ordered Si2.5Ge0.5N4 (Cc), (001) plane strained biaxially by +2%; GFN1-xTB (tight binding); cell volume per atom 11.9 Å^3/atom
Ge2 Hg2 Mn1 (Fmmm); PBEsol (remark: not the ground state); cell volume per atom 19.3 Å^3/atom
MgCl2 (P42/mnm), -2% biaxial strain in the (001) plane; PBE; cell volume per atom 22.0 Å^3/atom; vs observed: unstrained MgCl2 (P-3m1): volume = 22.68 Å³/atom (diffraction)
MnNiGaSn (F-43m); AM05; cell volume per atom 15.2 Å^3/atom
Ba2 O9 Sr1 Ti3 (P4mm), (100) plane strained biaxially by +3%; rigid-ion Morse (force field) (remark: doubtful); cell volume per atom 12.9 Å^3/atom
AlInO3 (R3c); MACE-MPA-0 (machine-learned potential); cell volume per atom 10.6 Å^3/atom
Cu2 La1 (P6/mmm); PBEsol; cell volume per atom 19.8 Å^3/atom; vs observed: volume = 20.76 Å³/atom (diffraction)
ordered Sn0.5Ge0.25Si0.25 (P-4m2); PBE+D3; cell volume per atom 28.5 Å^3/atom
face-centered cubic rhodium; PBE; cell volume per atom 14.0 Å^3/atom; vs observed: volume = 13.75 Å³/atom (diffraction)
Ga4 N3 P1 (P-43m); PET-OMAD-S (machine-learned potential); cell volume per atom 13.3 Å^3/atom
C1 Mo1 Si1 Ta1 (R3m); PBEsol; cell volume per atom 13.3 Å^3/atom
ordered Ga0.75Al0.25Sb (R3m), -2% uniaxial deformation along [0001]; PET-OMat-S (machine-learned potential); cell volume per atom 29.7 Å^3/atom